Simulation summary

Q: What does DFT-LDA give for FeNiB₂ [#38] (+2.4% uniaxial strain along [010], other dimensions held)?
A: The DOS near EF (about ±0.2 eV) is 0.547 states/eV per atom, the average Fermi velocity is 2.216 10⁵ m/s, the spin polarisation of the electronic states near the Fermi level is -15.60 %, the maximum site-projected spin moment is 0.531 Bohr magnetons, the strain energy is 5.460 meV atom⁻¹ and the longitudinal stress in uniaxial tension (+) or compression (−) is 9.196 GPa.

Q: What does GGA-PBEsol give for Y₂Sc₂InN₅ [#139] (-2.4% biaxial strain in the (001) plane, other dimensions held)?
A: The strain energy is 22.22 meV atom⁻¹ and the direction-averaged in-plane stress σip (positive for tension) is -12.16 GPa.

Task: estimate the PET-OMAD-S (machine-learned potential) result for LiPdO₆Cl [#149] (remark: without LO-TO splitting).
Answer: ω_max(Γ) 716 cm-1

Task: estimate the GGA-PBE result for Ni₇Al₂Ga₂ [#187].
Answer: volume 12.5 Å3/atom

Q: What does rigid-ion Morse (force field) give for cubic perovskite BaTiO₃ (started as Pmmm)?
A: The ν_VRH is 0.272, the polycrystalline longitudinal sound velocity is 6.808 km/s, the polycrystalline shear wave velocity is 3.812 km/s and the Debye temperature from elastic constants is 539.7 K.
When BaTiO3 (P4mm) is measured, the Poisson's ratio is 0.3 (ceramic, approximate value), the longitudinal speed of sound is 5.5 km/s and the transverse speed of sound is 2.9 km/s.

Task: estimate the PET-MAD-S 1.6 (machine-learned potential) result for ZrMoN₂ [#164].
Answer: B0 262 GPa

Q: What does PET-MAD-S 1.6+D3(BJ) (machine-learned potential) give for GaTaAs₂Br₂ [#6] (at 1.5 GPa)?
A: The volume is 22.5 Å3/atom.

Q: What does GGA-PBEsol give for MgZnSc4O8 [F-43m]?
A: The volume is 11.8 Å3/atom.

Q: What does GGA-PBEsol give for Cd₂SeTe [#156] (-0.8% biaxial strain in the (0001) plane)?
A: The strain energy is 1.090 meV atom⁻¹ and the direction-averaged in-plane stress σip (positive for tension) is -0.632 GPa.

Task: estimate the PBE+D3(BJ) result for In₈TeS₃Se₄ [#156] (-1% uniaxial strain along [1-100]).
Answer: volume 28.8 Å3/atom

Q: What does GGA-PBEsol give for Hf2Si3C5 [P3m1] (+1% biaxial strain in the (11-20) plane)?
A: The strain energy is 3.007 meV atom⁻¹ and the direction-averaged in-plane stress σip (positive for tension) is 3.960 GPa.

Task: estimate the GFN1-xTB (tight binding) result for WMoS₄ [#6] (+2.25% biaxial strain in the (001) plane, other dimensions held).
Answer: calculated smallest direct gap 1.478 eV
Experimentally, unstrained WMoS4 (alloy, P63/mmc) has a smallest direct gap of 1.85 eV (photoluminescence).

Task: estimate the DFT-LDA result for a nanosheet of VSn₂S₆ (+1% biaxial strain in its plane).
Answer: DOS near EF (about ±0.2 eV) 0.455 states/eV per atom, spin polarisation of the electronic states near the Fermi level 72.11 % and maximum site-projected spin moment 0.809 Bohr magnetons

Task: estimate the HSE06@PBE result for HfSSe [P3m1] (-4.5% uniaxial strain along [0001], other dimensions held).
Answer: calculated band-gap energy 1.14 eV

Q: What does PET-OMat-S (machine-learned potential) give for ZrTiN2 [C2/m]?
A: The volume is 10.9 Å3/atom.

Task: estimate the DFT-LDA result for RbYCdN2 [P222] (+2.4% biaxial strain in the (100) plane).
Answer: calculated smallest direct gap 0.233 eV

Q: What does DFT-LDA give for ilmenite-type MnGeO₃ [#148] (-1.2% uniaxial strain along [0001])?
A: The maximum site-projected spin moment is 4.332 Bohr magnetons.
Experimentally, unstrained MnGeO3 (R-3) has an ordered moment of 4.6 μB (for Mn, 4.2 K, time-of-flight neutron powder diffraction).

Task: estimate the SevenNet-0 (machine-learned potential) result for Ta₂O₄S [#12].
Answer: wavenumber of the lowest-lying optical phonon at the Brillouin zone centre (negative if imaginary) -125.2 cm-1

Task: estimate the PBE+D3 result for In₂TeSe [#160].
Answer: volume 33.4 Å3/atom

Task: estimate the r²SCAN+D3(BJ) result for Rb5CuSe3 [P-62m] (remark: doubtful).
Answer: hole effective mass mh* harmonically averaged over directions 3.162 mₑ

Task: estimate the MACE-MPA-0 (machine-learned potential) result for HfSe₂ [#122].
Answer: volume 33.9 Å3/atom

Task: estimate the MACE-MPA-0 (machine-learned potential) result for Mg₃Hg₅O₈ [#6].
Answer: volume 15.8 Å3/atom

Q: What does DFT-LDA give for SnSi₄C₅ [#82] (remark: doubtful)?
A: The electron effective mass m* is 0.29 mₑ.

Task: estimate the DFT-LDA result for CoAuAl₃ [#156] (+2% uniaxial strain along [0001]).
Answer: mean ε_trans -0.480 %

Q: What does DFT-LDA give for Cd2ZnCl6 [C2/m] (+0.8% biaxial strain in the (010) plane)?
A: The electron effective mass m* is 0.32 mₑ.

Q: What does GGA-PBEsol give for WGeSi [#65]?
A: The DOS near EF (about ±0.2 eV) is 0.195 states/eV per atom.

Task: estimate the PBE+U result for GdNi₄C [#191].
Answer: magnetization M 1.17 Bohr magnetons per atom

Task: estimate the r²SCAN result for ZrWTi₂C₄ [#166] (+1.5% biaxial strain in the (0001) plane).
Answer: volume 11.1 Å3/atom

Q: What does r²SCAN+rVV10 give for VTaSe₄ [#65]?
A: The DOS near EF (about ±0.2 eV) is 0.520 states/eV per atom, the spin polarisation of the electronic states near the Fermi level is 76.67 % and the maximum site-projected spin moment is 1.944 Bohr magnetons.

Task: estimate the GGA-PBE result for RuIrSi₄ [#166] (-0.5% biaxial strain in the (0001) plane).
Answer: volume 15.4 Å3/atom

Task: estimate the GGA-PBE result for Pt [Fm-3m].
Answer: B0 252 GPa
In the lab, Pt (Fm-3m) shows a bulk modulus of 278.3 GPa (fcc).

Task: estimate the r²SCAN result for MnZrO3 [R-3].
Answer: D_calc 5.266 g/cm^3, mean NN distance 2.061 Å, a-axis length 5.429 Å, cell parameter along the c axis 14.39 Å and average Zr-site bond length (6 nearest neighbors) 2.118 Å